When barium tungstate (BaWO4) [No. 14] (temperature: 300) is calculated with r2SCAN+U, the lattice thermal conductivity along c at 300 K by the Boltzmann equation in r2SCAN+U is 1.24 W/(m K). In experiments on BaWO4 (I41/a), the thermal conductivity is 2.256 W/(m K) (single crystal, along c, 323.15 K, laser flash diffusivity with measured specific heat and density).
When β-VO(PO4) [Pnma] (temperature: 300) is calculated with r2SCAN+U, the lattice thermal conductivity along c at 300 K by the Boltzmann equation in r2SCAN+U is 3.54 W/(m K).
When CuBe3AlO5 (copper beryllium aluminum oxide) [No. 156] (temperature: 300, grain: 20) is calculated with r2SCAN+U, the lattice thermal conductivity along c at 300 K by the Boltzmann equation in r2SCAN+U is 30.45 W/(m K).
We ran r2SCAN+U on MgTiTeO6 [No. 102] (temperature: 300) and found that its lattice thermal conductivity along c at 300 K by the Boltzmann equation in r2SCAN+U is 14.19 W/(m K).
When CuBe4O4F [No. 164] (temperature: 300, grain: 20) is calculated with r2SCAN+U, the lattice thermal conductivity along c at 300 K by the Boltzmann equation in r2SCAN+U is 40.84 W/(m K).
We ran r2SCAN+U on TiW3O8 (titanium tungsten oxide) [No. 156] (temperature: 300, grain: 50) and found that its lattice thermal conductivity along c at 300 K by the Boltzmann equation in r2SCAN+U is 10.27 W/(m K) and its share of the lattice thermal conductivity in r2SCAN+U at 300 K that is left in grains of 50 nm is 36 %.
We ran r2SCAN+U on HfTi3O8 (hafnium titanium oxide) [No. 115] (temperature: 300) and found that its lattice thermal conductivity along c at 300 K by the Boltzmann equation in r2SCAN+U is 1.60 W/(m K).
When magnesium molybdate (MgMoO4) [No. 11] (temperature: 300) is calculated with r2SCAN+U, the lattice thermal conductivity along c at 300 K by the Boltzmann equation in r2SCAN+U is 1.86 W/(m K).
We ran r2SCAN+U on CuZnVO4 (copper zinc vanadium oxide) [No. 148] (temperature: 300) and found that its lattice thermal conductivity along c at 300 K by the Boltzmann equation in r2SCAN+U is 0.94 W/(m K).
When CuBe2AlO4 (copper beryllium aluminum oxide) [No. 164] (temperature: 300) is calculated with r2SCAN+U, the lattice thermal conductivity along c at 300 K by the Boltzmann equation in r2SCAN+U is 51.14 W/(m K).
We ran r2SCAN+U on 2H-copper aluminum oxide (temperature: 300, grain: 20) and found that its lattice thermal conductivity along c at 300 K by the Boltzmann equation in r2SCAN+U is 76.71 W/(m K). Experimentally, CuAlO2 (delafossite, R-3m) has a thermal conductivity of 3.5 W/(m K) (298 K, bulk material).
When Li2ZnTiO4 (lithium zinc titanium oxide) [No. 31] (temperature: 300) is calculated with r2SCAN+U, the lattice thermal conductivity along c at 300 K by the Boltzmann equation in r2SCAN+U is 14.20 W/(m K) and the rise in the lattice thermal conductivity in r2SCAN+U at 300 K with one isotope of each element is 4.4 %.